{"compound": "zinc-blende indium phosphide", "method": "LDA", "Poisson's ratio (Hill)": 0.293, "longitudinal sound speed in the polycrystalline material [km/s]": 4.890, "S-wave velocity of the polycrystalline material [km/s]": 2.643, "Debye temperature from elastic wave velocities [K]": 300.8, "experiment": "Poisson's ratio 0.37 (zincblende, single crystal, 300 K, stress and strain within (111) plane, derived from measured elastic constants, ultrasound velocity), longitudinal speed of sound 5.16 km/s, transverse speed of sound 3.1 km/s (zincblende, 300 K), Debye temperature 321 K (zincblende, 0 K)"}
{"compound": "PbMg2O4", "space_group": "Fd-3m", "method": "PBE", "Poisson's ratio (Hill)": 0.318, "longitudinal sound speed in the polycrystalline material [km/s]": 5.624, "S-wave velocity of the polycrystalline material [km/s]": 2.903, "Debye temperature from elastic wave velocities [K]": 418.8}
{"compound": "face-centered cubic copper", "method": "PBE", "Poisson's ratio (Hill)": 0.336, "longitudinal sound speed in the polycrystalline material [km/s]": 4.862, "S-wave velocity of the polycrystalline material [km/s]": 2.416, "Debye temperature from elastic wave velocities [K]": 352.7, "experiment": "Poisson's ratio 0.35 (fcc), longitudinal speed of sound 4660 m/s, or 4.66 km/s (ultrasonic), transverse speed of sound 2325 m/s (298 K, annealed), Debye temperature 310 K (fcc, approximate, temperature dependent)"}
{"compound": "AlCoMnSi", "space_group": "F-43m", "method": "PBE", "Poisson's ratio (Hill)": 0.265, "longitudinal sound speed in the polycrystalline material [km/s]": 7.641, "S-wave velocity of the polycrystalline material [km/s]": 4.321, "Debye temperature from elastic wave velocities [K]": 641.4}
{"compound": "diamond-cubic germanium", "space_group": "Fd-3m", "method": "GFN1-xTB (tight binding)", "Poisson's ratio (Hill)": 0.296, "longitudinal sound speed in the polycrystalline material [km/s]": 4.782, "S-wave velocity of the polycrystalline material [km/s]": 2.573, "Debye temperature from elastic wave velocities [K]": 295.0, "experiment": "Poisson's ratio 0.28, longitudinal speed of sound 5.18 km/s (293 K), transverse speed of sound 3.1 km/s (293 K), Debye temperature 370 K (diamond structure, approximate value)"}
{"compound": "platinum (Pt)", "space_group": "Fm-3m", "method": "PBEsol", "Poisson's ratio (Hill)": 0.394, "longitudinal sound speed in the polycrystalline material [km/s]": 4.201, "S-wave velocity of the polycrystalline material [km/s]": 1.757, "Debye temperature from elastic wave velocities [K]": 240.1, "experiment": "Poisson's ratio 0.39 (298 K, annealed), longitudinal speed of sound 4.075 km/s (298 K), transverse speed of sound 1.67 km/s (polycrystal, 293 K), Debye temperature 240 K (low-temperature value)"}
{"compound": "IrNi2Cu", "space_group": "Pmmm", "method": "PBE", "Poisson's ratio (Hill)": 0.316, "longitudinal sound speed in the polycrystalline material [km/s]": 5.054, "S-wave velocity of the polycrystalline material [km/s]": 2.621, "Debye temperature from elastic wave velocities [K]": 379.9}
{"compound": "InAl3Sb3As", "space_group": "R3m", "method": "PBEsol", "remark": "doubtful", "Poisson's ratio (Hill)": 0.281}
{"compound": "body-centered cubic molybdenum", "method": "optB88-vdW", "Poisson's ratio (Hill)": 0.309, "longitudinal sound speed in the polycrystalline material [km/s]": 6.412, "S-wave velocity of the polycrystalline material [km/s]": 3.367, "Debye temperature from elastic wave velocities [K]": 447.0, "experiment": "Poisson's ratio 0.32 (bcc, 298 K), longitudinal speed of sound 6.25 km/s (polycrystal, 295 K), transverse speed of sound 3350 m/s (bcc), Debye temperature 460 K (calorimetric, low-temperature specific heat)"}
{"compound": "SnZn4SiO8", "space_group": "F-43m", "method": "rigid-ion Morse (force field)", "Poisson's ratio (Hill)": 0.349, "longitudinal sound speed in the polycrystalline material [km/s]": 6.062, "S-wave velocity of the polycrystalline material [km/s]": 2.918, "Debye temperature from elastic wave velocities [K]": 446.4}
{"compound": "rock-salt tin arsenide", "space_group": "Fm-3m", "method": "PBE+D3(BJ)", "Poisson's ratio (Hill)": 0.265, "longitudinal sound speed in the polycrystalline material [km/s]": 4.261, "S-wave velocity of the polycrystalline material [km/s]": 2.410, "Debye temperature from elastic wave velocities [K]": 277.2, "experiment": "Debye temperature 235 K (calorimetric)"}
{"compound": "spinel magnesium indium oxide", "space_group": "Fd-3m", "method": "r²SCAN", "Poisson's ratio (Hill)": 0.308, "longitudinal sound speed in the polycrystalline material [km/s]": 6.303, "S-wave velocity of the polycrystalline material [km/s]": 3.320, "Debye temperature from elastic wave velocities [K]": 472.7}
{"compound": "CrAl3Cd2S8", "space_group": "R-3m", "method": "PBE", "Poisson's ratio (Hill)": 0.313, "longitudinal sound speed in the polycrystalline material [km/s]": 5.842, "S-wave velocity of the polycrystalline material [km/s]": 3.046, "Debye temperature from elastic wave velocities [K]": 375.0}
{"compound": "In4P3Sb", "space_group": "P-43m", "method": "r²SCAN", "Poisson's ratio (Hill)": 0.285, "Vickers hardness (empirical model) [GPa]": 4.601, "longitudinal sound speed in the polycrystalline material [km/s]": 4.497, "S-wave velocity of the polycrystalline material [km/s]": 2.466, "Debye temperature from elastic wave velocities [K]": 269.8}
{"compound": "Mn", "space_group": "Fm-3m", "method": "PBEsol", "Poisson's ratio (Hill)": 0.304, "longitudinal sound speed in the polycrystalline material [km/s]": 7.514, "S-wave velocity of the polycrystalline material [km/s]": 3.986, "Debye temperature from elastic wave velocities [K]": 608.5, "experiment": "Mn (A12, I-43m): longitudinal speed of sound 5560 m/s, transverse speed of sound 3280 m/s, or 3.28 km/s; Mn (cubic, I-43m): Debye temperature 390 K (0 K, calorimetric, low-temperature limit); Mn (α, complex cubic, I-43m): Poisson's ratio 0.24"}
{"compound": "BaSrHf2O6", "space_group": "Fm-3m", "method": "MACE-MPA-0 (machine-learned potential)", "Poisson's ratio (Hill)": 0.247, "longitudinal sound speed in the polycrystalline material [km/s]": 6.158, "S-wave velocity of the polycrystalline material [km/s]": 3.569, "Debye temperature from elastic wave velocities [K]": 483.2}
{"compound": "PdRbCsBr6", "space_group": "F-43m", "method": "PET-OMAD-S+D3(BJ) (machine-learned potential)", "Poisson's ratio (Hill)": 0.278, "longitudinal sound speed in the polycrystalline material [km/s]": 2.541, "S-wave velocity of the polycrystalline material [km/s]": 1.409, "Debye temperature from elastic wave velocities [K]": 152.3}
{"compound": "α-tantalum", "method": "PBE", "Poisson's ratio (Hill)": 0.345, "longitudinal sound speed in the polycrystalline material [km/s]": 4.185, "S-wave velocity of the polycrystalline material [km/s]": 2.034, "Debye temperature from elastic wave velocities [K]": 258.2, "experiment": "Poisson's ratio 0.35 (annealed), longitudinal speed of sound 4.16 km/s (300 K, Hill average of single-crystal elastic constants), transverse speed of sound 2.03 km/s, Debye temperature 245 K (bcc, 298 K)"}
{"compound": "CuY", "space_group": "Pm-3m", "method": "PBEsol", "Poisson's ratio (Hill)": 0.296, "longitudinal sound speed in the polycrystalline material [km/s]": 4.499, "S-wave velocity of the polycrystalline material [km/s]": 2.423, "Debye temperature from elastic wave velocities [K]": 296.3, "experiment": "Poisson's ratio 0.3 (from measured elastic constants); CuY (Pnma): Debye temperature 260 K (calorimetric, calorimetry 2-80 K)"}
{"compound": "Ag3NbS4", "space_group": "P-43m", "method": "PET-MAD-S 1.6+D3(BJ) (machine-learned potential)", "Poisson's ratio (Hill)": 0.259, "longitudinal sound speed in the polycrystalline material [km/s]": 3.156, "S-wave velocity of the polycrystalline material [km/s]": 1.801, "Debye temperature from elastic wave velocities [K]": 198.2}
{"compound": "α-Sn", "space_group": "Fd-3m", "method": "PBEsol", "Poisson's ratio (Hill)": 0.281, "longitudinal sound speed in the polycrystalline material [km/s]": 3.545, "S-wave velocity of the polycrystalline material [km/s]": 1.957, "Debye temperature from elastic wave velocities [K]": 198.4, "experiment": "Debye temperature 210 K (gray); Sn (I41/amd): longitudinal speed of sound 3.3 km/s (isotropic), transverse speed of sound 1.67 km/s (298 K); Sn (beta (white tin), I41/amd): Poisson's ratio 0.33"}
{"compound": "B1 sodium chloride", "method": "PBEsol", "Poisson's ratio (Hill)": 0.254, "longitudinal sound speed in the polycrystalline material [km/s]": 4.581, "S-wave velocity of the polycrystalline material [km/s]": 2.631, "Debye temperature from elastic wave velocities [K]": 310.2, "experiment": "Poisson's ratio 0.252 (rock salt, 297 K, Hill average from single-crystal constants, resonance), longitudinal speed of sound 4.6 km/s (halite), transverse speed of sound 2.61 km/s (Voigt-Reuss-Hill average of measured elastic constants), Debye temperature 280 K (calorimetric, fit at T near theta/2)"}
{"compound": "cubic gallium phosphide", "method": "GFN1-xTB (tight binding)", "Poisson's ratio (Hill)": 0.288, "longitudinal sound speed in the polycrystalline material [km/s]": 5.567, "S-wave velocity of the polycrystalline material [km/s]": 3.035, "Debye temperature from elastic wave velocities [K]": 356.7, "experiment": "Poisson's ratio 0.31 (single crystal), longitudinal speed of sound 6.32 km/s (298 K), transverse speed of sound 3.75 km/s, Debye temperature 460 K (cubic)"}